First-principles data

With PET-OMat-S (machine-learned potential), we obtain for N3 Nb2 Ti1 (space group C2/m) a bulk elastic modulus of 275 GPa.

Calculations on Ge1 O3 Ti1 (space group Amm2) with GW (G0W0 from PBE) yield a theoretical minimum direct energy gap of 4.067 eV.

With PBE+D3, we obtain for NaCl-type SrS a mean electronic dielectric constant ε∞ of 4.675, an isotropically averaged refractive index n(λ → ∞) of 2.162 and an extraordinary minus ordinary refractive index of 0.000. Measurements on it find an electronic permittivity of 4.4 (rock-salt) and a refractive index of 2.107 (at 589 nm, tabulated sodium D-line value).

Calculations on Na1 Sb1 (space group P4/mmm) (lattice fixed to that of NaPb) with PBE yield a bulk elastic modulus of 20 GPa.

Calculations on Ba2 O9 Pb1 Sn3 (space group P4/mmm) with MACE-MPA-0 (machine-learned potential) yield an atomic volume of 14.4 Å^3/atom.

Calculations on 2H delafossite CuInO₂ with PBE0 yield a theoretical band gap of 1.99 eV.

Calculations on Th2BiN2 (space group I4/mmm) (at 2 GPa) with r2SCAN yield a volume change of -2.627 %.

Calculations on Ge2 Pb1 Sn1 (space group Cm) with PET-OMat-S (machine-learned potential) yield a bulk elastic modulus of 40 GPa.

Calculations on Al1 Cu1 Pt2 (space group P4/mmm) (uniaxially strained by +2.4% along [001]) with r2SCAN+rVV10 (remark: doubtful) yield a Fermi-surface average of vF of 5.864 10⁵ m/s.

Calculations on Mg3ZnO4 (space group Pm-3m) (+1.5% shear strain between [001] and [110]) with PBEsol yield an effective mass of electrons of 0.27 mₑ.

Calculations on Ba1 O9 Sr2 Zr3 (space group P4/mmm) (lattice fixed to that of BaSr₂Ti₃O₉) with PBEsol (remark: doubtful) yield a hole eff. mass (directional harmonic avg.) of 0.584 mₑ.

Calculations on Mo1 Te4 W1 (space group P6̄m2) with GW (G0W0 from PBE) yield a theoretical minimum direct energy gap of 1.248 eV.

With revPBE, we obtain for K4HgAs2 (space group R-3m) a Hill shear modulus of 7.52 GPa, a Young's modulus (Voigt–Reuss–Hill average) of 19.79 GPa, a c11 of 30.59 GPa, a c12 of 12.45 GPa and a c13 of 8.61 GPa.

Calculations on C7 Si6 Sn1 (space group R3m) (uniaxially strained by -0.75% along [0001]) with PBEsol yield a lattice parameter a of 3.151 Å, a unit-cell parameter c of 53.88 Å, a ρ of 3.991 g/cm3, a nearest-neighbor distance averaged over all atoms of 1.887 Å, a shortest Si–neighbor distance in the first coordination shell of 1.833 Å and a longest Si–X distance (X = first-shell neighbor) of 1.920 Å.

Calculations on Cd2 Ga3 In1 O8 (space group R3̄m) ((0001) plane strained biaxially by -1.2%) with PBEsol yield a (0001) out-of-plane strain of 0.901 %.

With rigid-ion Morse (force field), we obtain for ScAlO3 (space group R3c) (at 4 GPa) a lowest zone-center optical phonon frequency (negative if imaginary) of 233.7 cm^-1.